Simulation summary

Calculations on A15 triniobium aluminide with vdW-DF3-opt2 yield a total magnetic moment per atom of 0.00 Bohr magnetons per atom.
With RPBE, we obtain for elpasolite cesium sodium iron chloride (remark: in its own antiferromagnetic order) a total magnetic moment per atom of 0.00 Bohr magnetons per atom.
As measured, GaV4S8 (F-43m) has a saturation moment per atom of 0.062 μB. Calculations on GaV4S8 in F-43m with vdW-DF2 yield a total magnetic moment per atom of 0.38 Bohr magnetons per atom.
With revTPSS, we obtain for MnPd in Pm-3m (remark: in its own antiferromagnetic order) a total magnetic moment per atom of 0.00 Bohr magnetons per atom.
Measurements on FeGe (P213) find a net moment of 0.5 μB/atom (on a bulk sample). With RPBE, we obtain for B20 FeGe in P213 a total magnetic moment per atom of 0.55 Bohr magnetons per atom.
In experiments on EuIrGe3 (I4mm), the saturation moment per atom is 1.4 μB (single crystal, in a saturating field, high-field magnetization). Calculations on EuIrGe3 in I4mm with DFT (PBEsol) (remark: in its own antiferromagnetic order) yield a total magnetic moment per atom of 0.00 Bohr magnetons per atom.
In the lab, Dy (P63/mmc) shows a saturation moment per atom of 10.2 μB (extrapolated to 0 K). With MS2, we obtain for hcp dysprosium (remark: 4f moments left out) a total magnetic moment per atom of 0.00 Bohr magnetons per atom.
Calculations on paramelaconite (Cu4O3) with HSEsol (remark: in its own antiferromagnetic order) yield a total magnetic moment per atom of 0.00 Bohr magnetons per atom.